PET-OMat-S+D3(BJ) (machine-learned potential) run on In2Y3Al3N8 (space group Pm) finished: average volume per atom = 14.0 Å^3/atom
r²SCAN+rVV10 run on SrPbNb2O6 (space group Fm-3m) finished: average volume per atom = 13.2 Å^3/atom
DFT (LDA) run on InGa5Te6 (space group Cm) finished: average volume per atom = 30.1 Å^3/atom
MACE-MPA-0+D3(BJ) (machine-learned potential) run on CdZnSnO4 (space group Pmc21) (remark: doubtful: it relaxed to a cell whose proportions differ from the given one's by over 8%) finished: average volume per atom = 12.1 Å^3/atom
rev-vdW-DF2 run on alpha-SnO (space group P4/nmm) finished: average volume per atom = 17.9 Å^3/atom [lab value: volume 17.46 Å³/atom (diffraction)]
DFT (LDA) run on Ir3RuSe8 (space group R-3) finished: average volume per atom = 17.9 Å^3/atom
DFT (LDA) run on NaCl-type CaTe finished: average volume per atom = 30.2 Å^3/atom [lab value: volume 31.93 Å³/atom (diffraction)]
DFT (r2SCAN) run on tetragonal SrHfO3 (space group I4/mcm) finished: average volume per atom = 13.6 Å^3/atom
DFT-PBEsol run on cubic Laves phase SrPd2 (space group Fd-3m) finished: average volume per atom = 19.7 Å^3/atom [lab value: volume 19.77 Å³/atom (diffraction)]
DFT-PBE run on LuRuS2 (space group R-3m, No. 166) finished: average volume per atom = 16.7 Å^3/atom
DFT-PBEsol run on NbVN2 (space group P3m1, No. 156) finished: average volume per atom = 11.6 Å^3/atom
PET-OMat-S (machine-learned potential) run on CrTaO4 (space group Cmmm, No. 65) finished: average volume per atom = 11.3 Å^3/atom
DFT (LDA) run on PbBi2Te4 (space group R3m, No. 160) finished: average volume per atom = 33.0 Å^3/atom
PBE+D3(BJ) run on ordered W0.5Mo0.5Te2 (space group Pm, No. 6) finished: average volume per atom = 24.3 Å^3/atom
SevenNet-0 (machine-learned potential) run on MgCdZn4O6 (space group Cm, No. 8) finished: average volume per atom = 13.1 Å^3/atom
r²SCAN+D4 run on alpha-NaAlO2 (space group R-3m, No. 166) finished: average volume per atom = 9.3 Å^3/atom
DFT-PBE run on Ru (space group Cmcm, No. 63) finished: average volume per atom = 13.8 Å^3/atom [lab value: Ru (P63/mmc): volume 13.57 Å³/atom (diffraction)]
DFT-PBEsol run on ordered HfSn0.5Si0.25Ge0.25O4 (space group P-4m2, No. 115) finished: average volume per atom = 12.0 Å^3/atom
PET-OMAD-S (machine-learned potential) run on Na3Sn (space group I4/mmm, No. 139) finished: average volume per atom = 27.4 Å^3/atom
MACE-MPA-0 (machine-learned potential) run on Ag2Ni3Sn2 (space group Cm, No. 8) finished: average volume per atom = 17.2 Å^3/atom
MACE-MPA-0 (machine-learned potential) run on CoRu (space group P4/mmm, No. 123) finished: average volume per atom = 12.4 Å^3/atom
MACE-MPA-0+D3(BJ) (machine-learned potential) run on thortveitite-type In2Si2O7 finished: average volume per atom = 12.2 Å^3/atom [lab value: volume 11.89 Å³/atom (300 K, diffraction)]
MACE-MPA-0 (machine-learned potential) run on ordered Ga0.75Al0.25N (space group P3m1, No. 156) finished: average volume per atom = 11.4 Å^3/atom
DFT-PBE run on HfZr4Ta2N7 (space group C2/m, No. 12) finished: average volume per atom = 11.6 Å^3/atom